| compound | space group | case | theory | remark | result | lab value |
|---|---|---|---|---|---|---|
| NbWCo6 | P-6m2 | Fe substituting for Co (site 1 of 2), 1 in 18 | HSE06 hybrid DFT | - | DOS near EF (about ±0.4 eV) 0.475 states/eV per atom | - |
| AgCuZnSnSe4 | I-4 | Ge at the Sn position (Ge_Sn), 1 in 4 | DFT (PBEsol) | - | substitutional energy 0.35 eV | - |
| gallium tin antimonide (GaSn2Sb) | I-42d | (110) slab, 9.0 Å film | DFT (PBEsol) | doubtful | DOS near EF (about ±0.2 eV) 0.191 states/eV per atom | - |
| Li2ZnSiSe2Te2 | C2 | - | DFT (PBEsol) | - | incompressibility 36 GPa | - |
| Ir-Rh-Co-Ni compound IrRhCoNi | R3m | (11-20) slab, 6.6 Å film | HSE06 hybrid DFT | doubtful | vacuum work function 4.49 eV | - |
| potassium vanadium chloride (KVCl6) | F-43m | - | DFT (PBEsol) | - | incompressibility 9 GPa | - |
| caesium uranate (Cs2UO4) | I4/mmm | (100) slab, 6.6 Å film | DFT (PBEsol) | - | EA 2.60 eV | - |
| Rh2MoO6 | P42/mnm | - | DFT (PBEsol) | - | average volume per atom 10.6 Å³ per atom | volume 10.68 Å³/atom (diffraction) |
| Al3NP2 | Imm2 | O at the N position (O_N), 1 in 9 | r2SCAN meta-GGA | - | calculated maximum gap around the Fermi energy 0.766 eV; calculated energy gap between occupied and unoccupied states 0.000 eV | - |
| Zr-Co-Au compound Zr2Co2Au | P4/mbm | (100) slab, 6.9 Å film | r2SCAN meta-GGA | - | mean distance to the closest neighbouring atom 2.537 Å; separation of the film's two opposite outermost atomic planes 5.510 Å; shortest interatomic contact 2.447 Å | - |
| K2IrO4 | C2/m | - | r2SCAN+D3(BJ)-ATM | - | DOS near EF (about ±0.4 eV) 0.356 states/eV per atom; spin polarization near EF 74.87 % | - |
| Bi3SbO7 | P-1 | Cd at the Bi position (Cd_Bi) (6-fold site), 1 in 12 | v2-sregTM | - | total magnetization of the cell 1.029 μB; largest local spin magnetic moment μ_spin 0.169 μB | - |